First-principles data

crystal & symmetry & system & observed & method & remark & result \\
\hline
Cs$_{2}$IrOCl$_{5}$ & Cmcm, #63 & Se at the O position (Se$_{O}$), 1 in 4 & - & r²SCAN & doubtful & maximum site-projected spin moment 0.843 Bohr magnetons \\
RbCuC$_{2}$ & P4$_{2}$/mmc, #131 & Ge at the C position (Ge$_{C}$), 1 in 16 & - & vdW-DF2 & doubtful: it includes the strain energy of another functional's geometry & ΔE$_{sub}$ 2.5 eV \\
Sr$_{19}$LaPd$_{8}$In$_{4}$ & Cm, #8 & - & - & HSE & - & density of states within about 0.4 eV of the Fermi energy 0.451 states/eV per atom \\
(110) TaPt surface & Cmcm, #63 & 5.4 Å film & - & r²SCAN & - & E$_{vac}$ − E$_{F}$ 4.2 eV \\
BaAg2GaGe & P4/nmm & (100) surface, 9.1 Å film & - & PBEsol+D3(BJ) & - & E$_{vac}$ − E$_{F}$ 3.6 eV \\
(101) TiNb$_{2}$Ga$_{4}$ surface & I4/mmm, #139 & 4.2 Å film & - & GGA-PBEsol & - & surface formation energy 1.6 J m-2 \\
(010) NdO$_{2}$ surface & C2/m, #12 & 4.0 Å film & - & r²SCAN & - & electron affinity (EA) 2.2 eV \\
NaSnF2Br & P21/m & - & - & PET-MAD-S 1.6 (machine-learned potential) & - & volume 21 Å^3/atom \\
γ-CuCl & - & - & band gap 3.35 eV (298 K, direct) & HSE & - & calculated E$_{g}$ 1.7 eV \\
monoclinic MoTe$_{2}$ & - & - & formation enthalpy -84 kJ/mol (powder, 298.15 K, quoted from O'Hare and Hope) & r2SCAN+SOC & doubtful: it includes the strain energy of another functional's geometry & E$_{form}$ -0.3 eV atom⁻¹ \\
IrPd3Al4 & R3 & neutral Ir vacancy, 32-atom cell, from the pure elements & - & MACE-MPA-0 (machine-learned potential) & - & E$_{f}$ 2.2 eV \\
NbTe$_{4}$ & C2/c, #15 & In at the Nb position (In$_{Nb}$), 1 in 6 & - & SevenNet-0 (machine-learned potential) & - & ΔE$_{sub}$ 1.2 eV \\